1. K2HgTiTe4 (I-42m), -1.5% biaxial strain in the (001) plane: HSE calculated energy gap 1.96 eV
2. CaAuNiP2 (I-4m2): r²SCAN calculated energy gap 0.00 eV
3. MgNiFe4O8 (R3m): GGA-PBEsol (remark: not the ground state; doubtful: the cell isn't fully relaxed) calculated energy gap 0.00 eV; vs lab value: MgNiFe4O8 (alloy, Fd-3m): band gap = 1.85 eV (nanostructure, diffuse reflectance)
4. Hf2Zr3N5 (R-3m), +2.4% uniaxial strain along [1-100]: GGA-PBEsol calculated energy gap 0.00 eV
5. cubic BAs (F-43m), -0.5% biaxial strain in the (001) plane: GGA-PBE calculated energy gap 1.14 eV; vs lab value: unstrained BAs (cubic (zinc blende), F-43m): band gap = 1.82 eV (single crystal, 300 K, UV-visible absorption)
6. Li2AgSb (Cmcm), +1.6% biaxial strain in the (001) plane: GGA-PBE calculated energy gap 0.28 eV
7. ordered In0.75Ga0.25P0.5As0.5 (Cm), -0.5% uniaxial strain along [010]: r²SCAN calculated energy gap 0.62 eV
8. Ba2As2O5 (P21/c): GGA-PBE calculated energy gap 3.08 eV